Q: What does PET-OMat-S (machine-learned potential) give for Zr3B2 (P4/mbm)?
A: The lowest Γ-point phonon frequency excluding acoustic modes (imaginary reported as negative) is 83.00 1/cm.

Task: estimate the HSE result for KRbH2I4 (I422) (uniaxial strain ε = +1.5% along [100]).
Answer: V/N 38.0 A^3/atom

Q: What does DFT-LDA give for Cr2ScGe2 (I4/mmm)?
A: The net spin moment is 0.00 μ_B/atom.

Q: What does LAK give for La2Sb4O8BrCl (I4/mmm)?
A: The calculated band gap is 1.09 eV.

Task: estimate the r²SCAN result for GaCdCsP2 (C2/m) (remark: doubtful).
Answer: hole eff. mass (directional harmonic avg.) 0.837 mₑ

Task: estimate the r²SCAN result for Ga2BPAs2 (Imm2).
Answer: electron effective mass m* 0.30 mₑ

Task: estimate the r2SCAN-L result for B2 GaCo (Pm-3m) (uniaxial strain ε = +1.2% along [001]).
Answer: avg. Fermi velocity v_F 2.631 10⁵ m/s, strain energy per atom 0.555 meV atom⁻¹ and σ (uniaxial, tension positive) 0.736 GPa

Task: estimate the SOGGA11 result for Ni3Co7 (C2/m) (remark: doubtful: it includes the strain energy of another functional's geometry).
Answer: ΔE_f 0.05 eV atom⁻¹

Task: estimate the HSEsol result for Pd4Co3Fe8Mn (P4mm).
Answer: average DOS within approximately ±0.4 eV of the Fermi level 0.312 states/eV per atom, spin polarisation near the Fermi level -41.85 % and highest spin magnetic moment among all atomic sites 3.437 μ_B

Task: estimate the HISS result for In5BAs4Sb2 (P3m1).
Answer: calculated band gap 0.00 eV

Q: What does GGA-PBEsol give for SnZnAg2S4 (I-42m)?
A: The 50th-percentile optical transition energy is 3.734 eV.

Task: estimate the PET-OMat-S (machine-learned potential) result for Ag2YSb (P63/mmc).
Answer: ΔE_f -0.42 eV atom⁻¹

Q: What does HSE give for Ni2Pt5 (I4/mmm) (uniaxial strain ε = +0.5% along [110]) (remark: doubtful: the cells may be in different spin or electronic states, so their differences needn't come from the stated change)?
A: The V/N is 14.2 A^3/atom.

Task: estimate the MS1 result for AuPt2CoGe2 (P-6m2) (remark: doubtful: it includes the strain energy of another functional's geometry).
Answer: ΔE_f 0.03 eV atom⁻¹

Task: estimate the r²SCAN result for Sc2OS2 (P4/nmm) (+3.6% biaxial strain in the (001) plane, other dimensions held).
Answer: strain energy per atom 31.84 meV atom⁻¹ and average in-plane normal stress (+ tensile, − compressive) 7.600 GPa

Task: estimate the r²SCAN result for tetragonal MgF2 (ε_biax = +1% in the (110) plane) (remark: without LO-TO splitting).
Answer: ω_max(Γ) 509 1/cm
Measurements on unstrained MgF2 (P42/mnm) find a highest zone-centre phonon of 515 cm⁻¹ (polarized Raman scattering at room temperature).

Q: What does Stillinger-Weber (force field) give for Cd3Hg2S3Te2 (I-4m2) (+1.2% uniaxial strain along [001])?
A: The strain energy per atom is 0.629 meV atom⁻¹ and the σ (uniaxial, tension positive) is 0.592 GPa.

Q: What does v2-sregTM give for CO2 (Pa-3) (at 1 GPa) (remark: doubtful)?
A: The hole eff. mass (directional harmonic avg.) is 4.417 mₑ.

Q: What does HSE give for ReHfSe3Te (P3m1)?
A: The calculated band gap is 0.00 eV.

Q: What does GGA-PBEsol give for NiTiSi2 (P4/mmm)?
A: The V/N is 12.4 A^3/atom.

Task: estimate the r2SCAN+D3(BJ) result for C18H15BrF3NO (P1).
Answer: unit cell dimension a 4.950 Å, lattice parameter b 8.166 Å, length of lattice vector c 10.29 Å, D_calc 1.660 g/cc and mean NN distance 1.160 Å

Q: What does EAM (force field) give for NiPd4Co3 (Pmm2) (uniaxial strain ε = +0.5% along [010])?
A: The V/N is 13.2 A^3/atom.

Q: What does HSE give for Cu2CoMgB (P4/mmm)?
A: The ΔE_f is 0.15 eV atom⁻¹.

Task: estimate the QSGW result for AlGaPAs (P3m1).
Answer: calculated band gap 2.21 eV